First-principles data

monoclinic AlO4W (space group C2/m, #12) was studied in HSE06, where its theoretical smallest direct gap equals 2.39 eV.

rhombohedral AlLiO6Ti2 (space group R3, #146) was studied in HSE06, where its theoretical smallest direct gap equals 5.14 eV.

SOF2 (space group P21/c) was studied in HSE06+D3, where its theoretical smallest direct gap equals 7.35 eV, its theoretical density equals 2.10 g/cm³ and its decomposition energy (negative if stable) equals -27 meV per atom.

tetragonal As4Ga2MgSi (space group I-42m, #121) was studied in HSE06, where its theoretical smallest direct gap equals 1.55 eV and its theoretical band-gap energy (incl. SOC) equals 1.47 eV.

Within HSE06, cubic Cu4K2Si3Te9 (space group Im-3, #204) is found to have a theoretical smallest direct gap of 0.67 eV.

Within r2SCANh, triclinic AsNaP2S6 (space group P1, #1) is found to have a theoretical smallest direct gap of 3.04 eV, a theoretical density of 2.40 g/cm³ and a decomposition energy (negative if stable) of 28 meV per atom.

Within HSE06, tetragonal Al2GeSb4Zn (space group I-4, #82) is found to have a theoretical smallest direct gap of 0.83 eV.

Within HSE06, tetragonal yttrium oxytelluride (space group I4/mmm, #139) is found to have a theoretical smallest direct gap of 3.03 eV.

orthorhombic Ag2AuRhS4 (space group Pbam, #55) was studied in r2SCAN, where its theoretical smallest direct gap equals 1.02 eV.

tetragonal N2O5Zr4 (space group I4cm, #108) was studied in HSE06, where its theoretical smallest direct gap equals 3.74 eV.

tetragonal vanadium pentoxide (space group P4, #75) was studied in HSE06, where its theoretical smallest direct gap equals 2.66 eV. Measurements on V2O5 (Pmmn) find a smallest direct gap of 2.3 eV (powder, diffuse reflectance).

tetragonal Br4CdTeZn2 (space group I-4m2, #119) was studied in HSE06, where its theoretical smallest direct gap equals 2.73 eV.